## In₃ScO₆ (R-3, No. 148)
r2SCAN results
volume: 13 Å³/atom

## TaW₂ (Fd-3m, No. 227)
r2SCAN results
volume: 17 Å³/atom

## La2PSb (P4/mmm)
MACE-MPA-0 (machine-learned potential) results
volume: 32 Å³/atom

## bcc V, starting from a body-centered cubic lattice
PET-OMAD-S (machine-learned potential) results
volume: 13 Å³/atom
measured: volume 13.88 Å³/atom (diffraction)

## Heusler Rh₂CuSn (Fm-3m, No. 225)
SCAN results
volume: 14 Å³/atom
measured: volume 14.51 Å³/atom (diffraction)

## FePt₂Ni (P4/mmm, No. 123)
MACE-MPA-0 (machine-learned potential) results
volume: 14 Å³/atom

## TiWCAs (P-6m2, No. 187)
r2SCAN results
volume: 13 Å³/atom

## Hf2Ti2GeSi (P4mm)
HSE06 results
volume: 17 Å³/atom